Simulation summary

When monoclinic RuFeSiP (Pm) (m/n superlattice, m = 1, n = 1) is calculated with PBEsol, the V/N is 12.2 Å³ per atom. We ran PBE+D3(BJ) on PbSiC2 (P63mc) and found that its V/N is 14.2 Å³ per atom. We ran PET-MAD-S 1.6 (machine-learned potential) on trigonal ordered ZnTe0.5Se0.5 (P3m1) and found that its V/N is 25.6 Å³ per atom. We ran GFN1-xTB (tight binding) on tetragonal GaAlPAs (P-4m2) (m/n superlattice, m = 4, n = 4) and found that its V/N is 22.2 Å³ per atom. We ran PBE on tetragonal Co2LaGe2 (I4/mmm) and found that its V/N is 17.3 Å³ per atom. We ran vdW-DF-cx on tetragonal GaAlSc2N4 (P4/mmm) (m/n superlattice, m = 1, n = 1) and found that its V/N is 10.4 Å³ per atom. We ran PBE on orthorhombic ordered CdS0.75Se0.25 (Amm2) and found that its V/N is 27.0 Å³ per atom. When hexagonal Ti2PBr (P-6m2) is calculated with PBE, the V/N is 17.0 Å³ per atom. We ran PBEsol on Li4Ag2BiSb (P-4m2) (3 + 3 superlattice) and found that its V/N is 18.3 Å³ per atom. When monoclinic GaIn3As2P2 (Pm) (m/n superlattice, m = 2, n = 2) is calculated with PBE+D3(BJ), the V/N is 26.1 Å³ per atom. We ran PET-OMat-S (machine-learned potential) on tetragonal CoCaO2 (P4/mmm) and found that its V/N is 12.3 Å³ per atom. When trigonal WTiTa2C2N2 (P3m1) (m/n superlattice, m = 1, n = 1) is calculated with PBE, the V/N is 10.9 Å³ per atom. When trigonal ordered Hf1.5Zr1.5O (P312) (m/n superlattice, m = 2, n = 2) is calculated with SevenNet-l3i5 (machine-learned potential), the V/N is 17.9 Å³ per atom. When BaO2 (Cmcm) is calculated with PBEsol, the V/N is 20.6 Å³ per atom. Experimentally, BaO2 (I4/mmm) has a volume of 16.33 Å³/atom (diffraction). We ran PBE on Pt6SbAs (I4mm) (1 + 1 superlattice) and found that its V/N is 16.8 Å³ per atom. When cubic Li2AgSb (Fm-3m) is calculated with r2SCAN+D3(BJ) (remark: doubtful: the cell's symmetry or starting geometry may have kept it from a lower structure), the V/N is 16.9 Å³ per atom. Measurements on Li2AgSb (F-43m) find a volume of 17.83 Å³/atom (diffraction). When monoclinic GaLiSeS (P2/c) (m/n superlattice, m = 2, n = 2) is calculated with PBEsol, the V/N is 17.6 Å³ per atom. We ran MACE-MPA-0 (machine-learned potential) on orthorhombic VNbO4 (Pmn2_1) (m/n superlattice, m = 2, n = 2) and found that its V/N is 11.7 Å³ per atom. We ran PBEsol on tetragonal ordered AlAs0.5P0.5 (P-4m2) (m/n superlattice, m = 2, n = 2) and found that its V/N is 21.7 Å³ per atom. When Ti2Pt2GeSi (P-4m2) is calculated with PET-MAD-S 1.6+D3(BJ) (machine-learned potential), the V/N is 16.9 Å³ per atom. When rhombohedral K2SeBr3Cl3 (R3m) (m/n superlattice, m = 1, n = 1) is calculated with MACE-MPA-0 (machine-learned potential), the V/N is 32.4 Å³ per atom. When In2PAs (P-4m2) is calculated with PET-MAD-S 1.6+D3(BJ) (machine-learned potential), the V/N is 26.6 Å³ per atom. When Sn2Ge2SSeTe2 (Pm) (4 + 4 superlattice) is calculated with LDA, the V/N is 25.6 Å³ per atom. When trigonal ordered HgS0.5Se0.5 (P3m1) is calculated with PET-OMAD-S (machine-learned potential), the V/N is 27.0 Å³ per atom. When tetragonal LuSbN2F2 (P-4m2) is calculated with PBE, the V/N is 12.9 Å³ per atom. We ran PBE on orthorhombic ordered Ga0.5Al0.5N (Pmn2_1) and found that its V/N is 11.2 Å³ per atom. We ran PET-MAD-S 1.6 (machine-learned potential) on rhombohedral ordered LiBr0.5Cl0.5 (R-3m) (m/n superlattice, m = 1, n = 1) and found that its V/N is 18.6 Å³ per atom. When wolframite-type scandium tantalate is calculated with MACE-MPA-0 (machine-learned potential), the V/N is 12.0 Å³ per atom. We ran PBE on monoclinic ZrHfCN (Pm) (m/n superlattice, m = 2, n = 2) and found that its V/N is 12.4 Å³ per atom. When orthorhombic Ti2Ta2Si3Ge (Pmm2) (m/n superlattice, m = 2, n = 2) is calculated with PBEsol, the V/N is 15.2 Å³ per atom. When hexagonal SnInAu3Ag3 (P-6m2) (m/n superlattice, m = 3, n = 3) is calculated with PBEsol, the V/N is 18.1 Å³ per atom. When hexagonal ordered Hf0.5Ti0.5 (P-6m2) (m/n superlattice, m = 1, n = 1) is calculated with SCAN, the V/N is 19.5 Å³ per atom.